In the lab, TiO2 (P42/mnm) shows a volume of 10.38 Å³/atom (diffraction). According to rigid-ion Morse (force field), TiO₂ in P3₁21, no. 152 has a volume per atom of 19.2 Å^3/atom. According to PET-OMAD-S+D3(BJ) (machine-learned potential), Zn3GaAlN4 in Cc has a volume per atom of 13.8 Å^3/atom. According to AM05, OsRu₃GeSn₃ in P1, no. 1 has a volume per atom of 16.2 Å^3/atom. At the PET-MAD-S 1.6 (machine-learned potential) level, Ge₄Si in C2/m, no. 12 shows a volume per atom of 22.3 Å^3/atom. As measured, Nb3Ga (Pm-3n) has a volume of 17.21 Å³/atom (diffraction). At the r²SCAN+rVV10 level, A15 Nb3Ga in Pm-3n shows a volume per atom of 17.1 Å^3/atom. According to SevenNet-0 (machine-learned potential), V₂WTi in Fm3̄m, no. 225 has a volume per atom of 14.8 Å^3/atom. According to EAM (force field), Re in P6₃/mmc, no. 194 has a volume per atom of 14.8 Å^3/atom. According to PBEsol, InGaPAs in I212121 has a volume per atom of 24.1 Å^3/atom.